Calculated properties

Task: estimate the PBEsol result for PtNiAgCu5 in Pmm2 (+1.5% uniaxial strain along [001]).
Answer: volume 12.4 Å³/atom

Q: What does PBE+SOC give for rock-salt NaBr in Fm-3m (remark: without LO-TO splitting)?
A: The highest zone-center phonon frequency is 139 cm-1.
Experimentally, NaBr (Fm-3m) has a highest zone-centre phonon of 135 cm⁻¹ (film, far-infrared transmission).